DFT results

We ran BLYP on copper aluminum telluride [P3m1] and found that its heat of formation is -0.36 eV atom⁻¹.

We ran LDA on Sn4S6TeSe [Pm] (remark: doubtful: it includes the strain energy of another functional's geometry) and found that its heat of formation is -0.41 eV atom⁻¹.

When La3Pt3As4 [I-43d] is calculated with MS2 (remark: doubtful: it includes the strain energy of another functional's geometry), the heat of formation is -1.06 eV atom⁻¹.

We ran BLYP on Ba2Zr2Se3Te3 [P-6m2] and found that its heat of formation is -1.41 eV atom⁻¹.

We ran PBEsol on Ga7As6Sb [R3m] and found that its heat of formation is -0.27 eV atom⁻¹.

We ran PBEsol on RhPt [R-3m] and found that its heat of formation is -0.01 eV atom⁻¹.

We ran PBEsol on Ru2NiCu [R3m] and found that its heat of formation is 0.15 eV atom⁻¹.

When InAlGa2O6 [Cm] is calculated with LDA (remark: doubtful: it includes the strain energy of another functional's geometry), the heat of formation is -2.34 eV atom⁻¹.

When Ga2NP [P3m1] is calculated with LDA (remark: doubtful: it includes the strain energy of another functional's geometry), the heat of formation is 0.00 eV atom⁻¹.

When a freestanding sheet of BiSbI6 is calculated with PET-OMat-S (machine-learned potential), the heat of formation is -0.57 eV atom⁻¹.

When a freestanding sheet of FeGaO2I2 is calculated with PBEsol, the heat of formation is -1.02 eV atom⁻¹.

We ran PBE on lead titanium oxide [R3m] and found that its heat of formation is -2.27 eV atom⁻¹. Experiment gives PbTiO3 (P4mm) a formation enthalpy of -1194 kJ/mol (298 K, Kubaschewski's thermochemical tables).

When Ba3Ti2PbO9 [Cmmm] is calculated with optB88-vdW (remark: doubtful: it includes the strain energy of another functional's geometry), the heat of formation is -2.93 eV atom⁻¹.

When TiMoN2 [P-3m1] is calculated with PBE (remark: doubtful: it includes the strain energy of another functional's geometry), the heat of formation is -1.01 eV atom⁻¹.

When NbSi3C4 [P3m1] is calculated with PET-OMat-S (machine-learned potential), the heat of formation is -0.04 eV atom⁻¹.

We ran LDA on BaAl2HfO6 [Imm2] (remark: doubtful: it includes the strain energy of another functional's geometry) and found that its heat of formation is -3.43 eV atom⁻¹.

When SrGeTeSe6 [P312] is calculated with r²SCAN, the heat of formation is -0.37 eV atom⁻¹.

When In4P2AsSb [Pmm2] is calculated with SCAN (remark: doubtful: it includes the strain energy of another functional's geometry), the heat of formation is -0.25 eV atom⁻¹.

When 1:2 ordered perovskite barium magnesium niobium oxide is calculated with r²SCAN, the heat of formation is -3.22 eV atom⁻¹.

When HAsTe3 [R-3] is calculated with LDA, the heat of formation is 0.18 eV atom⁻¹.

We ran PBE+D3(BJ) on Re2S3Se [P3m1] and found that its heat of formation is -0.31 eV atom⁻¹.

When orthorhombic TiNiSi [Pnma] is calculated with PBEsol, the heat of formation is -0.91 eV atom⁻¹.

We ran PBEsol on Co2NF [P-4m2] and found that its heat of formation is -0.46 eV atom⁻¹.

We ran PBE on Hf2CSi [R-3m] and found that its heat of formation is -0.75 eV atom⁻¹.

We ran MACE-MPA-0 (machine-learned potential) on LaPdBiSb [P4/nmm] and found that its heat of formation is -0.87 eV atom⁻¹.

When MnNiInSn [F-43m] is calculated with PBE, the heat of formation is 0.34 eV atom⁻¹.

When Pb2AlTaO6 [P4/mmm] is calculated with LDA, the heat of formation is -2.58 eV atom⁻¹.

When Sc2AlN3 [I-4m2] is calculated with PBE, the heat of formation is -1.48 eV atom⁻¹.

We ran r²SCAN on silver aluminum oxide [P4/mmm] (remark: doubtful: it includes the strain energy of another functional's geometry) and found that its heat of formation is -1.53 eV atom⁻¹.

We ran LDA on AuPd2NiSi4 [Pm] (remark: doubtful: it includes the strain energy of another functional's geometry) and found that its heat of formation is -0.42 eV atom⁻¹.

When nordenskiöldine (CaB2SnO6) is calculated with PBE, the heat of formation is -2.39 eV atom⁻¹.

We ran r²SCAN+rVV10 on Ru2GeSi [P21] and found that its heat of formation is -0.46 eV atom⁻¹.